First-principles data

We ran DFT-PBE on LaBiSc2O6 in No. 121 and found that its volume is 13 Å³/atom.
We ran DFT-r2SCAN on Si and found that its Poisson's ratio (Hill average) is 0.215, its Vickers hardness (empirical estimate) is 10.40 GPa, its longitudinal speed of sound in a polycrystal is 9.048 km/s, its transverse speed of sound in a polycrystal is 5.452 km/s and its elastic Debye temperature is 659.9 K. Experiment gives it a Poisson's ratio of 0.23 (substrate), a Vickers hardness of 12 GPa, a longitudinal speed of sound of 8.47 km/s, a transverse speed of sound of 5.84 km/s and a Debye temperature of 647 K.